DFT results

HfMg₃N₃Zr₅ in Cm / PBEsol / theoretical density 5.938 g/cm^3 / lattice constant b 9.739 Å / conventional unit cell angle β 103.9 deg / average distance from Zr to its 3 nearest neighbors 2.247 Å / average distance from Hf to its 3 nearest neighbors 2.202 Å
ordered Cd₀.₆Hg₀.₄Se₀.₂Te₀.₈ in I4̄m2 / PET-OMat-S+D3(BJ) (machine-learned potential) / compression modulus 40 GPa
MgPd₂Sc₃ in P4/mmm / r²SCAN+rVV10 / DOS within ~0.2 eV of EF 0.635 states/eV per atom
O₄Pb₃ in Pbam, uniaxially strained by +3% along [010] / PBEsol (remark: without LO-TO splitting) / top zone-centre optical mode 486 cm⁻¹; vs measured: unstrained O4Pb3 (minium, P42/mbc): highest zone-centre phonon 548 cm⁻¹ (powder, 295 K, micro-Raman)